First-principles data

| formula | symmetry | case | method | remark | result | lab value |
|---|---|---|---|---|---|---|
| PbSnSi2Ge4 | P3m1 | m/n superlattice, m = 2, n = 2 | PBEsol | - | formation energy 0.18 eV/atom | - |
| CuAu-ordered In0.5Ga0.5Sb | - | m/n superlattice, m = 1, n = 1 | PBE | doubtful | shear modulus (Hill average) 20.54 GPa; Young's modulus (Hill average) 52.64 GPa; Poisson's ratio (Hill average) 0.282; Vickers hardness (empirical estimate) 3.101 GPa; longitudinal speed of sound in a polycrystal 3.553 km/s; transverse speed of sound in a polycrystal 1.959 km/s | - |
| Sn2NiFeTi2 | P-4m2 | m/n superlattice, m = 1, n = 1 | PBE | - | density of states within about 0.4 eV of the Fermi level 0.821 states/eV per atom; spin polarisation near the Fermi level -35.39 %; largest spin moment on one atom 1.480 μB | - |
| Zn4ThLa | Pmma | m/n superlattice, m = 2, n = 2 | LDA | doubtful: it includes the strain energy of another functional's geometry | formation energy -0.27 eV/atom | - |
| In4AsPSb2 | Pc | m/n superlattice, m = 2, n = 2 | AM05 | - | formation energy -0.13 eV/atom | - |
| gallium monoselenide | - | freestanding sheet, bilayer, 0° twist, Se atop Se | PBE+D3(BJ) | - | ionization potential 5.57 eV | - |
| δ-hafnium(III) nitride | - | - | PBEsol | doubtful | volume 11.4 Å³/atom | volume = 11.53 Å³/atom (diffraction) |
| tantalum disulphide | - | freestanding sheet, bilayer, 180° twist, S on top of S | LDA | - | density of states within about 0.2 eV of the Fermi level 0.739 states/eV per atom; binding energy of the two layers 0.183 J/m² | - |